{"compound": "Cu8GeS6", "space_group": "Pna21", "method": "DFT-r2SCAN", "mean atomic volume [Å³/atom]": 16.2, "experimental value": "Cu8GeS6 (Pmn21): volume 16.14 Å³/atom (diffraction)"}